Calculated properties

crystal & symmetry & system & observed & functional & remark & result \\
\hline
PdAu$_{4}$Cu$_{3}$Sn$_{4}$ & No. 12 & -2.4% uniaxial strain along [001] & - & LDA & doubtful & strain energy per atom 3.891 meV/atom \\
ordered W$_{0.5}$Mo$_{0.5}$Te$_{2}$ & No. 187 & +1.6% biaxial strain in the (0001) plane, other dimensions held & - & HSE06@PBE & - & calculated band gap 1.1 eV \\
cubic LaFeO$_{3}$ & - & at 2 GPa & LaFeO3 (Pnma) at ambient pressure: ordered moment 4.6 μB (for Fe) & PBEsol & - & density of electronic states g(E) within roughly 0.2 eV on either side of the Fermi level 0.422 states/eV per atom; spin polarisation near the Fermi level -50.95 %; maximum local spin moment 2.920 Bohr magnetons \\
Al$_{6}$P$_{5}$N & No. 157 & -1.2% biaxial strain in the (0001) plane & - & PBEsol & - & softest optical mode frequency at q = 0 (negative if unstable) 106.8 cm-1; ε$_{∞}$ (isotropic average) 8.471; polarization-averaged long-wavelength refractive index 2.911 \\
Pb2SSe & - & sheet, +1% uniaxial strain in its plane, at right angles to a shortest lattice vector & - & PBE & - & softest optical mode frequency at q = 0 (negative if unstable) 34.73 cm-1 \\
diopside (CaMgSi$_{2}$O$_{6}$) & - & -1% biaxial strain in the (001) plane & unstrained CaMgSi2O6 (C2/c): volume 10.98 Å³/atom (diffraction) & rigid-ion Morse (force field) & - & cell volume per atom 11 Å³ per atom \\
SnGeSeTe & No. 6 & +1.8% shear strain between [100] and [010] & - & rev-vdW-DF2 & doubtful & conduction-band effective mass 0.23 m_0 \\
Cu2O & Pn-3m & +4.5% uniaxial strain along [110], other dimensions held & unstrained Cu2O (Pn-3m): band gap 2.1 eV (direct) & HSE06 & - & calculated band gap 1.9 eV \\
Hf$_{2}$RuN$_{3}$ & No. 139 & - & - & WC & - & density of electronic states g(E) within roughly 0.2 eV on either side of the Fermi level 0.362 states/eV per atom \\
L21 Rh$_{2}$CuSn & - & - & - & MACE-MPA-0 (machine-learned potential) & without LO-TO splitting & highest phonon wavenumber at q = 0 (without LO–TO splitting) 186 cm-1 \\
ordered GaTe$_{0.5}$S$_{0.5}$ & No. 187 & +1.5% biaxial strain in the (0001) plane, other dimensions held & - & PBE+D3(BJ) & without LO-TO splitting & highest phonon wavenumber at q = 0 (without LO–TO splitting) 297 cm-1 \\
Ge$_{2}$BiGaTe$_{5}$ & No. 160 & at 3 GPa & - & LDA & - & cell volume per atom 26 Å³ per atom \\
HfZrTi$_{2}$O$_{8}$ & No. 3 & - & - & PBE & - & formation energy per atom -3.3 eV per atom \\
Al$_{10}$P$_{8}$SbAs & No. 6 & - & - & PBE+D3 & - & direction-averaged hole mass m$_{h}$ (harmonic mean) 0.318 m_0 \\
NaLaTe$_{2}$ & No. 166 & - & - & LDA & - & formation energy per atom -1.4 eV per atom \\
Bi$_{2}$FeAlO$_{6}$ & No. 25 & -1% biaxial strain in the (001) plane & - & r²SCAN+rVV10 & not the ground state & magnetization M 0.5 μ_B/atom \\